HSEsol predicts that Sc2Ti2O7 in C2/m has a calculated minimum direct band gap of 5.442 eV.

HSE06@PBE gives MgSiO3 in R3c a calculated minimum direct band gap of 7.519 eV. As measured, MgSiO3 (enstatite, Pbca) has a band gap of 8.8 eV (300 K, normal-incidence specular reflectance).

HSE06@PBE gives LiGaO2 in I4_1/amd a calculated minimum direct band gap of 5.336 eV. Measurements on LiGaO2 (Pna21) find an optical gap of 5.6 eV (at an unstated temperature, on a sample made by ion exchange).

LAK gives SnSiGe2 in Pm (biaxially strained by +1.5% in the (100) plane, cell otherwise fixed) (remark: doubtful: the gap is so narrow that the bands may be crossed or inverted) a calculated minimum direct band gap of 0.108 eV.

HSE03 predicts that rock-salt PbTe in Fm-3m (+0.5% uniaxial strain along [001]) has a calculated minimum direct band gap of 1.093 eV. In the lab, unstrained PbTe (rocksalt, Fm-3m) shows a smallest direct gap of 0.32 eV (300 K, direct).

GGA-PBEsol gives Pb2SbNbO6 in Amm2 ((001) in-plane biaxial strain of +2.4%) a calculated minimum direct band gap of 1.036 eV.

r2SCAN+D3(BJ) gives coesite (SiO2) a calculated minimum direct band gap of 6.702 eV. When SiO2 (P42/mnm) is measured, the optical gap is 8.75 eV (single crystal, 290 K, optical absorption threshold).

GGA-PBEsol predicts that GeSi5N8 in I-4 has a calculated minimum direct band gap of 3.779 eV.

HSE06@PBE gives NaIO2F2 in Cmcm ((010) in-plane biaxial strain of +1.2%) a calculated minimum direct band gap of 5.953 eV.

HSE06@PBE predicts that Cs2GeF6 in Fm-3m (with the lattice vectors of Cs2SiF6) has a calculated minimum direct band gap of 8.835 eV.

GGA-PBEsol predicts that Rb4TiSe4 in P-43m has a calculated minimum direct band gap of 2.252 eV.

HSEsol gives Y2ScIn3N6 in C2 (+2.4% uniaxial strain along [001]) a calculated minimum direct band gap of 2.198 eV.

GGA-PBE predicts that LuYAl2O6 in P4/mmm (at 4.5 GPa) has a calculated minimum direct band gap of 3.667 eV.

GGA-PBEsol predicts that CsLaAu4O8 in I-4 has a calculated minimum direct band gap of 1.513 eV.

PW91 gives an atomically thin sheet of InSb3Te6 a calculated minimum direct band gap of 0.739 eV.

HSEsol gives MgZn5O6 in P3m1 a calculated minimum direct band gap of 2.666 eV.

PBE+D3 gives Cs3P in Fm-3m (at p = 2 GPa) a calculated minimum direct band gap of 1.719 eV.

vdW-DF gives CdInAlO4 in Imma a calculated minimum direct band gap of 1.575 eV.

GGA-PBE predicts that Al3GaN4 in P3m1 has a calculated minimum direct band gap of 3.170 eV. As measured, Al3GaN4 (alloy, P63mc) has a band gap of 5.2 eV (film, doped, 295 K, photoluminescence).

GGA-PBEsol gives an atomically thin sheet of Bi3SbTe6 (+3.2% in-plane biaxial strain) a calculated minimum direct band gap of 1.029 eV.

vdW-DF predicts that Cs2TiBrI5 in I4mm has a calculated minimum direct band gap of 0.854 eV.

HSE06 gives B2NP in P3m1 a calculated minimum direct band gap of 1.842 eV.

GGA-PBE predicts that LiNbS3 in R3c ((0001) in-plane biaxial strain of +0.5%) has a calculated minimum direct band gap of 1.004 eV.

GGA-PBE gives YSc2In3N6 in C2/m a calculated minimum direct band gap of 2.136 eV.

HSEsol predicts that In3Ga2AlN6 in Cm has a calculated minimum direct band gap of 1.577 eV.

PBE0@PBE predicts that 4H-SiC ((10-10) in-plane biaxial strain of +1%) has a calculated minimum direct band gap of 4.978 eV. In experiments on unstrained SiC (cubic, F-43m), the smallest direct gap is 6.0 eV (300 K).

HSE06@PBE gives MgCdS2 in R-3m (ε_[11-20] = -0.8%, uniaxial) a calculated minimum direct band gap of 2.531 eV.

vdW-DF-C09 gives HfSn2SiO8 in C2/m a calculated minimum direct band gap of 2.215 eV.

HSE03 gives La2ScAlO6 in P4/mmm a calculated minimum direct band gap of 4.117 eV.

r²SCAN predicts that 10H-ZnS has a calculated minimum direct band gap of 2.807 eV. When ZnS (sphalerite, F-43m) is measured, the band gap is 3.6 eV (at Γ).

HSE06 gives zinc-blende InP in F-43m (-3% uniaxial strain along [110]) a calculated minimum direct band gap of 1.131 eV. Measurements on unstrained InP (sphalerite, F-43m) find a band gap of 1.35 eV (at Γ).

GW (G0W0 from PBE) predicts that NaYAsBr in R3m (at p = 4 GPa) has a calculated minimum direct band gap of 2.812 eV.